First-principles data

SOGGA11 run on Y2Zr2GeSi [P4mm] finished: volume = 23.8 A^3/atom
MS-B86bl run on ScAgSe2 [R3m], +3% uniaxial strain along [0001] finished: volume = 24.5 A^3/atom
HSE run on RbHg4P2Bi [R-3m, #166] finished: volume = 29.0 A^3/atom
HSEsol run on Ga2InCu3Te6 [Cm, #8] finished: volume = 27.6 A^3/atom
mBEEF run on Al4HgSb4S [R3m, #160] finished: volume = 28.8 A^3/atom
GGA-PBEsol run on paramontroseite VO2 [Pnma, #62], -2% isotropic strain within the (001) plane finished: volume = 10.2 A^3/atom; vs lab value: unstrained VO2 (Pnma): volume 11.21 Å³/atom (diffraction)
GGA-PBEsol run on TiSiTaC3 [Imm2, #44] finished: volume = 9.8 A^3/atom
r2SCAN+rVV10 run on Cd3Hg2STe4 [R3m] finished: volume = 32.6 A^3/atom
GFN1-xTB (tight binding) run on Sn4SiGe5 [R3m, #160], 0.5 GPa finished: volume = 27.4 A^3/atom
r²SCAN run on La3YLu2Se3S3 [Cm] finished: volume = 24.0 A^3/atom
PET-OMAD-S (machine-learned potential) run on BeTe [F-43m, #216] finished: volume = 22.1 A^3/atom
MEAM (force field) run on w-AlN, -2.25% isotropic strain within the (11-20) plane finished: volume = 10.3 A^3/atom; vs lab value: unstrained AlN (P63mc): volume 10.43 Å³/atom (diffraction)
r2SCAN+rVV10 run on MgTe [R-3m], -2% uniaxial strain along [11-20] finished: volume = 32.9 A^3/atom; vs lab value: unstrained MgTe (P63mc): volume 32.42 Å³/atom (diffraction)
LDA run on CdKSbCl6 [P312, #149] finished: volume = 28.1 A^3/atom
HSE run on Cd5SSeTe3 [R3m, #160], -1.6% [0001] uniaxial strain finished: volume = 31.7 A^3/atom
GFN1-xTB (tight binding) run on wurtzite InAs [P63mc], -1% uniaxial strain along [11-20] finished: volume = 28.0 A^3/atom; vs lab value: unstrained InAs (F-43m): volume 27.79 Å³/atom (diffraction)
HSE run on AlLu [Pm-3m, #221], +1.6% [001] uniaxial strain finished: volume = 21.9 A^3/atom
rMS-RPBEl run on Sn2AgTe3 [Immm, #71], +2% [010] uniaxial strain finished: volume = 29.2 A^3/atom
r²SCAN run on BaCaH2N2 [I41md] finished: volume = 14.7 A^3/atom
GFN1-xTB (tight binding) run on Ge4Si3C [P3m1, #156] finished: volume = 20.8 A^3/atom
r2SCANh run on VGaO4 [F-43m, #216] finished: volume = 22.2 A^3/atom
MACE-MPA-0 (machine-learned potential) run on SnZr2HfO8 [P-42m, #111] finished: volume = 11.6 A^3/atom
LDA run on Hf2GeSb3 [P-4m2, #115] finished: volume = 21.4 A^3/atom
PET-MAD-S 1.6 (machine-learned potential) run on ScY2AgC [P4/mmm, #123] finished: volume = 21.5 A^3/atom